DFT results

pyrite-type silicon diphosphide (Pa-3) by r2SCAN meta-GGA => dω/dP of the highest-frequency phonon 3.1 cm-1/GPa, Gruneisen parameter of the highest phonon mode 0.76, minimum of −∂ln ω_i/∂ln V over modes with ω_i ≥ 50 cm-1 0.51, bulk modulus B 120 GPa [measured: SiP2 (phase not stated): bulk modulus 128.4 GPa (298 K)]
CuCdVO4 (Cmcm) by r2SCAN meta-GGA => dω/dP of the highest-frequency phonon 4.4 cm-1/GPa, Gruneisen parameter of the highest phonon mode 0.58, bulk modulus B 109 GPa
Nb5Te4 (I4/m) by r2SCAN meta-GGA => dω/dP of the highest-frequency phonon 5.6 cm-1/GPa, Gruneisen parameter of the highest phonon mode 1.87, minimum of −∂ln ω_i/∂ln V over modes with ω_i ≥ 50 cm-1 0.3, bulk modulus B 81 GPa
rhombohedral ferric fluoride by r2SCAN+U => dω/dP of the highest-frequency phonon -4.3 cm-1/GPa, Gruneisen parameter of the highest phonon mode -0.12, minimum of −∂ln ω_i/∂ln V over modes with ω_i ≥ 50 cm-1 -0.12, bulk modulus B 18 GPa [measured: bulk modulus 12 GPa (powder, high-pressure energy-dispersive X-ray diffraction)]